Computed values

compound  space group  case  method  remark  result  experiment
Ga<sub>3</sub>AlPAs<sub>3</sub>  No. 156  -  r2SCAN meta-GGA  -  atomic volume 22 Å³ per atom  -
CoNi4Cu3  P2/m  +2% biaxial strain in the (001) plane  HISS  doubtful: the cells may be in different spin or electronic states, so their differences needn't come from the stated change  density of states within about 0.2 eV of the Fermi energy 0.224 states/eV per atom; spin polarisation of the electronic states near the Fermi level -4.90 %; maximum spin magnetic moment on a single atom 2.177 μB; strain energy per atom -1.150 meV/atom; mean in-plane stress σ<sub>∥</sub> (positive = tensile) 2.643 GPa  -
SrAgAl<sub>3</sub>Ga<sub>3</sub>  No. 99  (100) biaxial strain, ε = -1.5%  optB88-vdW  -  density of states within about 0.2 eV of the Fermi energy 0.243 states/eV per atom  -
La<sub>4</sub>SnSe<sub>3</sub>  No. 139  -  PET-OMat-S (machine-learned potential)  -  elastic stiffness coefficient c<sub>44</sub> 15.94 GPa; Voigt-Reuss-Hill Poisson ratio ν<sub>VRH</sub> 0.289; longitudinal sound velocity v<sub>l</sub> (polycrystalline) 4.002 km/s; polycrystalline transverse sound velocity 2.181 km/s; Debye temperature from elastic constants 232.2 K  -
V<sub>4</sub>CuNi<sub>3</sub>  No. 42  (001) biaxial strain, ε = -1.5%  DFT (PBEsol)  -  density of states within about 0.2 eV of the Fermi energy 1.080 states/eV per atom; strain energy per atom 6.538 meV/atom; mean in-plane stress σ<sub>∥</sub> (positive = tensile) -6.012 GPa  -
VGe<sub>2</sub>  No. 139  -  r2SCAN meta-GGA  -  atomic volume 14 Å³ per atom  -
Sc2VAsO8  I-4  -  DFT (PBEsol)  -  atomic volume 10 Å³ per atom  -
FeCo<sub>9</sub>Ni<sub>2</sub>  No. 156  -  r2SCAN meta-GGA  -  net magnetization 1.6 Bohr magnetons per atom  -
AgInS  No. 46  at the lattice parameters of AgAuS  vdW-DF-cx  doubtful  density of states within about 0.4 eV of the Fermi energy 0.321 states/eV per atom  -
Hf<sub>3</sub>TaBi<sub>2</sub>As<sub>2</sub>  No. 156  -  optB88-vdW  -  density of states within about 0.2 eV of the Fermi energy 0.376 states/eV per atom  -
HfVSn<sub>2</sub>S<sub>8</sub>  No. 156  -  mBEEF  -  net magnetization 0.1 Bohr magnetons per atom  -
WCrSi<sub>4</sub>C<sub>6</sub>  No. 156  -  r2SCAN meta-GGA  -  heat of formation 0.0 eV per atom  -
BaMg<sub>2</sub>Si<sub>2</sub>O<sub>7</sub>  No. 15  -  HSE06 hybrid DFT  -  atomic volume 13 Å³ per atom  volume 13.19 Å³/atom (diffraction)
HfSnO<sub>4</sub>  No. 31  -  HSE06@PBE  -  calculated lowest direct band-gap energy E<sub>dir</sub> 4.124 eV  -
Ag<sub>4</sub>HF<sub>3</sub>  No. 221  -  MN12-L  -  m<sub>e</sub>* 0.46 m0  -
HgIrF<sub>6</sub>  No. 148  -  r²SCAN+D3(BJ)  -  heat of formation -1.6 eV per atom  -